MgPtGa2 (Cmcm) | r2SCAN meta-GGA | shear modulus of elasticity 27 GPa | modulus of elasticity 74 GPa
Cu2DyGe2 (No. 139) | GGA-PBE (remark: 4f moments left out) | magnetic moment 0.00 μB per atom
Cu5KS4 (No. 115) | r2SCAN meta-GGA | mean atomic volume 17.3 Å³/atom
CuEuAs (No. 109) | r2SCAN meta-GGA | magnetic moment 2.33 μB per atom [measured: CuEuAs (hexagonal BeZrSi-type, P63/mmc): saturation moment per atom 2.347 μB (single crystal, in a saturating field, 2 K, magnetometry)]
SnCrLiO4 (No. 74) | HSE06 hybrid DFT | theoretical smallest direct gap 4.34 eV
Pb6SiO8 (No. 216) | DD-r2SCANH with spin-orbit coupling | theoretical band gap 3.73 eV
Na2NpF6 (P321) | r2SCAN meta-GGA | theoretical smallest direct gap 1.64 eV
HgCuK4O4 (No. 74) | r2SCAN+rVV10 | formation energy -1.12 eV atom⁻¹
AlCs3Cl6 (No. 12) | r2SCAN+rVV10 | mean atomic volume 34.3 Å³/atom
Y2Se3 (No. 164) | r2SCAN+rVV10 | mean atomic volume 28.5 Å³/atom
ZrO2 (No. 60) | GGA-PBE | mean atomic volume 12.7 Å³/atom [measured: ZrO2 (P21/c): volume 11.73 Å³/atom (298 K, diffraction)]
Sc2CrBe3 (P63/mmc) | r2SCAN meta-GGA | mean atomic volume 14.2 Å³/atom